Crystal	Space group	Case	Theory	Remark	Result	experiment
HfS3	P21/m	-	HSE06+D3(BJ)	-	theoretical maximum gap around the Fermi energy 1.959 eV; theoretical energy of the lowest unoccupied state relative to the highest occupied state 1.959 eV	band gap = 1.95 eV
BeHg3Se2Te2	Pmm2	Br_Se (next to 4 Hg), on 1 of 8 sublattice sites	r2SCAN	-	lattice parameter along the a axis 4.267 Å; length of lattice vector b 4.356 Å; unit cell dimension c 12.73 Å; average nearest-neighbor distance at the 4-coordinate dopant site 3.009 Å; change in cell volume per atom 1.955 %	-
AcOH	R-3m	-	HSE06	doubtful: it includes the strain energy of another functional's geometry	formation enthalpy -2.28 eV per atom	-
ZrAu2	I4/mmm	(110) surface, 7.5 Å film	LDA	-	work function φ 4.49 eV	-
MnBiO4	I41/amd	(110) surface, 5.1 Å film	LDA	doubtful: it includes the strain energy of another functional's geometry	surface energy per unit area 0.58 J/m2	-
Mn2Co21B6	Fm-3m	Zn_Co (3-fold site), on 1 of 21 sublattice sites	r²SCAN+rVV10	-	electronic DOS in a window of about ±0.4 eV centered on the Fermi energy 0.833 states/eV per atom; spin polarisation in the vicinity of the Fermi level -52.88 %; net μ_spin per cell 35.89 μB; largest local spin magnetic moment μ_spin 3.641 μB	-
InPd4Sb3	-	(010) slab, about 11 Å thick, orientation given in the ordered crystal's axes, with bismuth in place of the outermost antimony	HSE06	-	work function φ 4.69 eV	-
Cs2ReFBr5	I4mm	-	r²SCAN+D3(BJ)	not the ground state	formation enthalpy -1.66 eV per atom	-
Hf2Zr2NbS10	P-3m1	neutral Hf vacancy, 45-atom cell, from the pure elements	HSE06+D3(BJ)	doubtful: it includes the strain energy of another functional's geometry	energy of formation 7.54 eV	-
HfNiGe	Pnma	-	SOGGA	-	theoretical band gap E_g 0.00 eV	-
Sn6GeSi5	Pm	Al_Si (site 3 of 5), on 1 of 10 sublattice sites	LDA	doubtful: it includes the strain energy of another functional's geometry	substitution energy E_sub 0.06 eV	-
La6RhSn2	P-62m	-	PBEsol	-	V/N 29.7 Å³ per atom	-